Calculated properties

* rock salt CaO [Fm$\bar{3}$m], ε = +3% along [001], all other strain components zero: HSE06@PBE calculated band gap 5.57 eV; vs experimental value: unstrained CaO (Fm-3m): band gap = 7.0 eV
* zinc blende ZnO: DFT (PBEsol) bulk modulus 145 GPa; vs experimental value: ZnO (P63mc): bulk modulus = 139.4 GPa (adiabatic)
* IrRhPt$_{2}$ [P3m1]: DFT-LDA volume 14.3 Å³/atom
* In3N2P [P3m1]: r2SCAN meta-GGA (remark: doubtful) Drude plasma energy (mean over directions) 1.639 eV, Drude plasma energy (in the basal plane) 1.810 eV, Drude plasma energy (along c) 1.230 eV, resistivity times mean free path, ρλ (along c) 132.7 10⁻¹⁶ Ω m²
* A15 V$_{3}$Ge, lattice fixed to that of V$_{3}$Si: DFT (PBEsol) net moment 0.00 μB/atom
* matlockite-type BaFCl [P4/nmm]: PET-OMAD-S (machine-learned potential) bulk modulus 45 GPa; vs experimental value: bulk modulus = 62 GPa
* W$_{3}$Ni [Pm$\bar{3}$m]: PET-OMat-S (machine-learned potential) lowest optical phonon at the zone centre (negative if imaginary) 138.1 cm⁻¹
* cubic BAs: GW (G0W0 from PBEsol) calculated smallest direct gap 4.085 eV; vs experimental value: smallest direct gap = 4.12 eV (298 K, ellipsometry)
* CdZnS$_{2}$ [P$\bar{4}$m2], (001) biaxial strain, ε = -2.4%: Stillinger-Weber (force field) (remark: without LO-TO splitting) top optical phonon 462 cm-1
* TiWMoAl [F-43m]: AM05 volume 15.2 Å³/atom
* rock-salt PbTe [Fm-3m]: DFT (PBE) longitudinal speed of sound in a polycrystal 2.995 km/s, transverse speed of sound in a polycrystal 1.740 km/s, elastic Debye temperature 175.1 K; vs experimental value: longitudinal speed of sound = 2910 m/s, or 2.91 km/s (300 K, ultrasonic pulse-echo), transverse speed of sound = 1610 m/s (300 K, ultrasonic pulse-echo), Debye temperature = 176.9 K (from elastic constants, ultrasonic pulse echo)
* hcp Zn, under an applied pressure of 10 GPa: DFT (PBEsol) change in volume -9.764 %
* OsO$_{2}$ [P4$_{2}$/mnm], lattice fixed to that of RhO$_{2}$: DFT-LDA density of states within about 0.2 eV of the Fermi level 0.587 states/eV per atom
* hcp Cd, under an applied pressure of 4 GPa: DFT-LDA density of states within about 0.2 eV of the Fermi level 0.235 states/eV per atom, mean Fermi velocity 12.80 10⁵ m/s
* TiO [P$\bar{6}$m2]: DFT (PBEsol) volume 9.4 Å³/atom; vs experimental value: TiO (Fm-3m): volume = 9.89 Å³/atom (diffraction)
* CuAlO$_{2}$ [P6$_{3}$/mmc], lattice fixed to that of CuGaO$_{2}$: DFT (PBEsol) calculated band gap 1.63 eV
* TiTaMoAl5 [P4/mmm]: r2SCAN meta-GGA volume 15.7 Å³/atom
* Ru$_{2}$Al$_{3}$ [I4/mmm]: DFT (PBEsol) lattice constant a 3.075 Å, lattice constant c 14.24 Å, density 6.983 g/cm³, mean distance to the nearest neighbour 2.536 Å
* rock salt SrS [Fm$\bar{3}$m]: DFT (PBEsol) bulk modulus 53 GPa; vs experimental value: bulk modulus = 58 GPa
* TiNi$_{2}$Zr [Fm$\bar{3}$m]: DFT-LDA volume 14.1 Å³/atom
* AuSb2 [Pa-3], at 4 GPa: DFT (PBEsol) lattice constant a 6.579 Å, density 10.27 g/cm³, mean distance to the nearest neighbour 2.726 Å, shortest distance from Sb to its first shell of neighbours 2.726 Å, longest distance from Sb to its first shell of neighbours 2.866 Å, change in volume -4.085 %; vs experimental value: AuSb2 (aurostibite, Pa-3) at ambient pressure: density = 9.91 g/cm³ (from X-ray cell); AuSb2 (pyrite type, Pa-3) at ambient pressure: a = 6.647 Å
* WHfN2 [P-6m2], on the lattice of WMoN2: RPBE calculated band gap 0.00 eV
* half-Heusler LuPtSb [F-43m]: DFT-LDA (remark: doubtful: the gap is so narrow that the bands may be crossed or inverted) calculated smallest direct gap 0.091 eV
* brucite MgH$_{2}$O$_{2}$: HSE06@PBE calculated smallest direct gap 6.504 eV